Computed values

A (001) slab of W₂MoSi₆ (space group C222, no. 21) (19.8 Å film) was studied in SCAN (remark: doubtful: it includes the strain energy of another functional's geometry), where its specific surface energy equals 2.22 J/m².
Within PET-OMat-S (machine-learned potential), Si₃Ge₃N₈ (space group Pm, no. 6) is found to have an average volume per atom of 11.6 Å^3/atom.
Within DFT-PBE, the (110) surface of ZnTe (space group F-43m) (10.9 Å film) is found to have an IP of 5.19 eV. In experiments on the (110) surface of ZnTe (F-43m), the ionisation energy is 5.76 eV ((110) face).
Within DFT-PBE, a substitutional gold impurity at the zinc site in ZnSnAs₂ (zinc tin arsenide) (space group P-4m2, no. 115) (1 in 8) is found to have a cell length a of 4.223 Å, a c-axis lattice parameter of 5.920 Å, an average of the 4 shortest interatomic distances from the doping site of 2.528 Å and a relative change in mean atomic volume of 0.572 %.
A (11-20) slab of Ga₃Al₂As₅ (space group R3m, no. 160) (6.1 Å film) was studied in MACE-MPA-0+D3(BJ) (machine-learned potential), where its specific surface energy equals 0.86 J/m².
Within DFT-PBEsol, a (110) slab of MoGeSi (space group I4mm, no. 107) (9.2 Å film) is found to have a mean distance to the closest neighbouring atom of 2.555 Å, a vertical distance between the film's topmost and bottommost nuclei of 7.082 Å and a minimum interatomic distance of 2.504 Å.
Within DFT (LDA), a nanosheet of ZnCd₃Se₄ (space group I-42m, no. 121) (1 layer) is found to have a computed E_gap of 1.95 eV.
Within LDA (VWN), a (110) slab of TaTiC₂ (space group P4/mmm, no. 123) (10.9 Å film) is found to have a D(E) averaged from about 0.2 eV below to about 0.2 eV above E_F of 0.326 states/eV per atom.